| Crystal | Space group | Case | Theory | Remark | Result | experiment |
|---|---|---|---|---|---|---|
| SrCaCr2O5 | Pmmm | - | PBE | not the ground state; doubtful: it includes the strain energy of another functional's geometry | formation energy -2.23 eV/atom | - |
| zinc-blende GeC | F-43m, No. 216 | - | HSE06@PBE | - | calculated band gap 2.40 eV | - |
| SiO2 | Ima2, No. 46 | - | PBEsol | doubtful | lattice constant a 9.831 Å; lattice constant b 8.638 Å; lattice constant c 5.147 Å | - |
| WLa2O6 | I-42m, No. 121 | - | PET-OMAD-S (machine-learned potential) | without LO-TO splitting | highest zone-center phonon 943 cm-1 | - |
| ScAlO3 | R3c | - | LDA | - | hole mass (harmonic mean over directions) 1.089 m_e | - |
| FeCo3 | Pm-3m, No. 221 | - | PET-OMat-S (machine-learned potential) | - | bulk modulus 183 GPa | - |
| SnGeSi2O8 | Imm2, No. 44 | at 15 GPa | PBEsol | - | lattice constant a 6.046 Å; lattice constant b 6.172 Å; lattice constant c 5.705 Å; density 5.857 g/cm³; mean distance to the nearest neighbour 1.787 Å; shortest distance from O to its first shell of neighbours 1.742 Å | - |
| ordered Ge1.5Si1.5N4 | Imm2, No. 44 | - | PBE | - | formation energy -0.37 eV/atom | - |
| Al2ScLaO6 | I-42m, No. 121 | at 1.5 GPa | r2SCAN | - | lattice constant a 5.214 Å; lattice constant c 7.440 Å; density 5.482 g/cm³; mean distance to the nearest neighbour 1.972 Å; mean distance from the Sc site to its 4 nearest neighbours 2.175 Å | - |
| ZrSiO4 | P-4m2, No. 115 | - | LAK | - | calculated smallest direct gap 3.177 eV | - |
| monoclinic AlGaO3 | - | -3% uniaxial strain along [010] | PBE0@PBE | - | calculated smallest direct gap 5.956 eV | AlGaO3 (alloy, R-3c): band gap = 6.45 eV (film, XPS energy-loss onset) |
| TiSiC2 | P6_3mc, No. 186 | -1.6% biaxial strain in the (11-20) plane | PBE | - | lowest optical phonon at the zone centre (negative if imaginary) 79.27 cm⁻¹ | - |
| ordered ZnS0.5Se0.5 | P-4m2, No. 115 | +2.4% uniaxial strain along [001], other dimensions held | PBE | - | mean distance to the nearest neighbour 2.420 Å; shortest distance from Se to its first shell of neighbours 2.483 Å; longest distance from Se to its first shell of neighbours 2.483 Å | - |
| CdVLu | Fmm2, No. 42 | - | SCAN | - | largest spin moment on one atom 2.708 μB | - |
| Pb3S2Se | P-3m1, No. 164 | - | PBEsol | - | volume 26.6 Å³/atom | - |
| SnMg4SiO8 | F-43m, No. 216 | -1.6% biaxial strain in the (001) plane | SevenNet-0 (machine-learned potential) | - | volume 10.5 Å³/atom | - |
| Mg2YVO6 | Cc | - | PBE0 | - | calculated smallest direct gap 4.370 eV | - |
| beta-Si3N4 | - | started as P63/m | PBE | - | volume 10.6 Å³/atom | volume = 10.39 Å³/atom (200 K, diffraction) |
| BaCuSeF | P4/nmm | - | MACE-MPA-0 (machine-learned potential) | - | volume 21.4 Å³/atom | - |
| GaCsS2-mC16 | C2/c, No. 15 | - | PBE | - | lattice constant a 7.732 Å; lattice constant b 12.39 Å; lattice constant c 6.007 Å; density 3.342 g/cm³; mean distance to the nearest neighbour 2.675 Å; β of the conventional cell 112.9 ° | a = 10.622, b = 10.616, c = 16.17 Å (powder, X-ray diffraction, on the paper's own axes) |
| baddeleyite-type HfO2 | - | -0.5% biaxial strain in the (010) plane | LDA | - | electron effective mass 1.20 m_e | - |
| Cu2ZnSnO4 | P-3m1 | - | PBEsol | - | formation energy -0.88 eV/atom | - |
| AlYO3 | R-3c, No. 167 | - | PBEsol | - | lowest optical phonon at the zone centre (negative if imaginary) 12.75 cm⁻¹; mean electronic relative permittivity 4.278; long-wavelength refractive index (mean over directions) 2.068; birefringence (extraordinary less ordinary index) -0.048 | AlYO3 (Pnma): refractive index = 1.97 (mean index), size of the birefringence = 0.017 (single crystal, at 589 nm); AlYO3 (orthorhombic distorted perovskite (Pbnm), Pnma): electronic permittivity = 3.625 (single crystal, along b, 300 K, spectroscopic ellipsometry) |
| GaTh | Pnma, No. 62 | +0.75% uniaxial strain along [001] | PBEsol | - | volume 24.8 Å³/atom | unstrained GaTh (Pnma): volume = 25.58 Å³/atom (diffraction) |